{"compound": "ordered Hf₀.₅ZrTi₀.₅N", "space_group": "Amm2, No. 38", "method": "HSE06", "density of states within about 0.2 eV of the Fermi level [states/eV per atom]": 0.344}
{"compound": "ZnMoO4", "space_group": "P2/c", "measured": "ZnMoO4 (P-1): volume = 14.27 Å³/atom (diffraction)", "method": "r2SCAN", "volume [Å³ per atom]": 10.9}
{"compound": "Mn4CoIr3", "space_group": "I4/mmm", "method": "PBEsol", "remark": "doubtful", "magnetocrystalline anisotropy (positive for an easy axis) [meV/atom]": 0.007, "magnetocrystalline anisotropy per volume (positive for an easy axis) [MJ/m³]": 0.081}
{"compound": "B₂S₂O₉", "space_group": "C2, No. 5", "system": "ε_biax = +1.5% in the (001) plane, all other strains zero", "method": "r²SCAN+rVV10", "electron effective mass [electron masses]": 0.61}
{"compound": "Au3Sc3S3Te2Se", "space_group": "Cm", "method": "PBEsol", "volume [Å³ per atom]": 22.8}
{"compound": "hafnium cobalt nickel germanide Hf₄CoNi₃Ge₄", "space_group": "I4̄2m, No. 121", "system": "(001)-plane biaxial strain: +1%", "method": "r2SCAN", "density of states within about 0.4 eV of the Fermi level [states/eV per atom]": 0.600, "energy relative to the unstrained cell [meV/atom]": 2.345, "mean in-plane stress, positive in tension [GPa]": 2.561}
{"compound": "intermetallic AgCu₂LaBi₂", "space_group": "P3̄m1, No. 164", "method": "WC", "density of states within about 0.2 eV of the Fermi level [states/eV per atom]": 0.135}
{"compound": "ZnMoN2", "space_group": "P-6m2", "method": "PBEsol", "formation energy [eV per atom]": -0.10}